Crystal, Space group, Theory, Result, measured
PbBiO₂I, Cmcm, "a Pourbaix diagram (r2SCAN, with tabulated energies of ions and oxides)", "maximum percentage of non-O, non-H atoms lost to dissolution or gas evolution over pH 5 to 9 and potentials of 0.6 to 1 V 56 %; Pilling–Bedworth-type ratio (O-containing solid product volume over parent volume) at the point of lowest stability in the pH 5 to 9, 0.6 to 1 V window 0.5; largest thermodynamic driving force for aqueous decomposition ΔG_pbx from 0.6 to 1 V at pH 5 to 9 0.03 eV atom⁻¹; log10 of maximum solubility in mol/kg over pH 5 to 9 and 0.6 to 1 V -4.4", -
ZrFeCo₄, F4̄3m, r2SCAN, total magnetic moment per atom 1.44 μ_B/atom, -
ordered Zr₀.₅Ti₀.₅Se₂, P2/m, r2SCAN+rVV10, formation enthalpy -1.42 eV atom⁻¹, -
NiMn₂VO₆, R3̄, r2SCAN+rVV10, atomic volume 9.7 Å³/atom, -
CdSe, P4/nmm, HSEsol, atomic volume 24.9 Å³/atom, CdSe (P63mc): volume = 28.05 Å³/atom (diffraction)
Li₂CuF₄, C2/m, r2SCAN, formation enthalpy -2.54 eV atom⁻¹, -
Li₂CrMoS₄, P2/c, r2SCAN, formation enthalpy -1.17 eV atom⁻¹, -
Tl2Pt3S4, R-3m, r2SCAN+rVV10, atomic volume 24.3 Å³/atom, -
NOCl, Pnma, r2SCAN+D4, atomic volume 18.5 Å³/atom, -
NaV2O4, P2/m, r2SCAN, atomic volume 11.6 Å³/atom, "NaV2O4 (C2/c): volume = 11.58 Å³/atom (293 K, diffraction)"
Na₂LaBiTe₄, P2/m, HSE06+D3, theoretical E_gap 1.80 eV, -
Ba₃Sc₄O₉, R3̄m, r2SCAN, K_0 131 GPa, -